First-principles data

KMgAl3N4 in P-1, No. 2 | HSE06 | V/N 11.9 Å³/atom
KAgIn2O4 in P-3m1 | r2SCAN | V/N 14.6 Å³/atom
KPtGa4Ge2 in P4/mmm, No. 123 | r2SCAN+rVV10 | V/N 19.5 Å³/atom
TiAl2Ge in P42/mmc | r2SCAN | V/N 15.3 Å³/atom
AlGe2Se in R-3m | r2SCAN+rVV10 | V/N 23.8 Å³/atom
Hg3Te2S in P-4m2, No. 115 | r2SCAN+rVV10 | V/N 31.4 Å³/atom
Na4PbMgIn2Se2S6 in P2/m, No. 10 | r2SCAN | V/N 21.8 Å³/atom
Zr2O2SeS in P4/nmm, No. 129 | r2SCAN+rVV10 | V/N 14.3 Å³/atom
NbReO6 in P-1, No. 2 | r2SCAN+rVV10 | V/N 12.4 Å³/atom
bismuthinite (Bi2S3) in Pnma | r2SCAN+D4 | V/N 25.3 Å³/atom; vs experiment: volume 25.36 Å³/atom (diffraction)
BaCu2SiTe4 in P3121, No. 152 | r2SCAN | V/N 30.2 Å³/atom
Zn5Ga10Se12S8 in I-42m | r2SCAN+rVV10 | V/N 22.3 Å³/atom
Zn3Be12GeSe16 in I-43m | r2SCANh | V/N 18.9 Å³/atom
ZrHgSiTe in P4/nmm | r2SCAN+rVV10 | V/N 23.7 Å³/atom
Th3Te in C2/m, No. 12, spin-restricted | r2SCAN | V/N 31.3 Å³/atom
CuReO4 in Cmcm, No. 63 | r2SCAN+U | V/N 14.0 Å³/atom
CuInUS3 in Cmcm, No. 63 | r2SCAN+rVV10 | V/N 23.1 Å³/atom
Ba2ThZrO6 in P21/c, No. 14 | r2SCAN | V/N 16.6 Å³/atom
fluorite-type ScH2 in Fm-3m, No. 225, spin-restricted | r2SCAN | V/N 9.0 Å³/atom; vs experiment: ScH2 (Fm-3m): volume 9.12 Å³/atom (diffraction)
Ba7PbO8 in R3m, No. 160 | r2SCAN | V/N 21.0 Å³/atom
TlBa2AgTe3 in Cmce, No. 64 | r2SCAN+rVV10 | V/N 37.4 Å³/atom
AlTi7N8 in Fm-3m, No. 225 | r2SCAN | V/N 9.3 Å³/atom
Ag2S in Pn-3m, No. 224 | r2SCAN+rVV10 | V/N 25.7 Å³/atom; vs experiment: Ag2S (P21/c): volume 17.97 Å³/atom (diffraction)
Mo2C in Pnnm | r2SCAN | V/N 12.4 Å³/atom